DFT results

crystal & symmetry & method & remark & formation energy from the elements [eV per atom] & experiment \\
\hline
AlW4 & I4/m & PET-OMat-S (machine-learned potential) & - & 0.00 & - \\
ZrMo$_{2}$Se$_{5}$Te & P3m1 & rev-vdW-DF2 & - & -0.64 & - \\
MgHg$_{3}$Se$_{2}$Te$_{2}$ & R3m & DFT (r2SCAN) & - & -0.47 & - \\
CsNaVF2Br4 & I-4m2 & DFT (r2SCAN) & - & -2.05 & - \\
AlNi$_{4}$Y$_{2}$Si$_{3}$ & P$\bar{4}$m2 & vdW-DF-C09 & doubtful: it includes the strain energy of another functional's geometry & -0.86 & - \\
HgSbAs & R3m & optB88-vdW & doubtful: it includes the strain energy of another functional's geometry & 0.03 & - \\
ScLa$_{2}$Te & R$\bar{3}$m & DFT (r2SCAN) & - & -0.66 & - \\
Ca2FeN2 & C2/m & DFT-LDA & not the ground state; doubtful: it includes the strain energy of another functional's geometry & -1.04 & - \\
CsCl-type ScSb & - & WC & - & -0.67 & ScSb (Fm-3m): formation enthalpy -224 kJ/mol, or -1.161 eV/atom (298 K, direct synthesis calorimetry) \\
PbLi$_{4}$P$_{2}$ & R$\bar{3}$m & DFT-LDA & doubtful: it includes the strain energy of another functional's geometry & -0.40 & - \\
IrCu5 & P4/mmm & PET-OMAD-S (machine-learned potential) & - & 0.08 & - \\
ordered In$_{0.5}$Ga$_{0.5}$Sb & P$\bar{4}$m2 & WC & - & 0.03 & - \\
AgHfLaN & Cmcm & OFR2 & doubtful: it includes the strain energy of another functional's geometry & -1.06 & - \\
SnNiCu$_{2}$ & R3m & hybrid DFT (HSE06) & - & -0.05 & SnNiCu2 (alloy, Fm-3m): formation enthalpy -56.39 kJ/mol, or -0.1461 eV/atom (298 K, tin solution drop calorimetry) \\
Ga2Te5 & C2/c & rVV10 & - & -0.21 & - \\
PbSi$_{6}$CGe$_{6}$ & Cm & BEEF-vdW & - & 0.23 & - \\